Calculated properties

Crystal  Space group  System  expt.  Theory  Remark  Result
HfSe2 (hafnium diselenide)  P42/nmc, tetragonal  -  HfSe2 (1T, P-3m1): smallest direct gap = 2.02 eV (reflectivity)  r2SCAN  -  calculated lowest direct bandgap 0.586 eV
sulvanite-type copper tantalum selenide  P-43m, cubic  [111] axis strained uniaxially by -1.5%  -  PBE  doubtful  uniaxial stress (+ tensile, − compressive) -0.737 GPa
Mn3CoNi8  P4/mmm  -  -  SevenNet-l3i5 (machine-learned potential)  -  K0 177 GPa
Ga4In5Mn4La11  Cmmm, orthorhombic  -  -  PBE  -  largest atomic spin magnetic moment 3.170 Bohr magnetons
GaInO3  R-3, rhombohedral  (0001) in-plane biaxial strain of -0.5%  unstrained GaInO3 (P63/mmc): volume = 11.42 Å³/atom (diffraction)  PBEsol  -  cell volume per atom 11.1 Å^3/atom
SrAg2Ga  R-3m  on the lattice of SrCu2Ga  -  r2SCAN  -  nearest-neighbor distance averaged over all atoms 2.694 Å; average distance from the Ag site to its 6 nearest neighbors 2.673 Å
sapphire (alumina)  -  (0001) in-plane biaxial strain of -3.6%  -  rigid-ion Morse (force field)  -  E(ε) − E(0) 43.45 meV per atom; average in-plane stress (tensile positive) -24.48 GPa
ordered CuIn0.5Al0.5Se2  P-3m1, trigonal  -  -  PBE  -  conduction-band effective mass 0.13 m0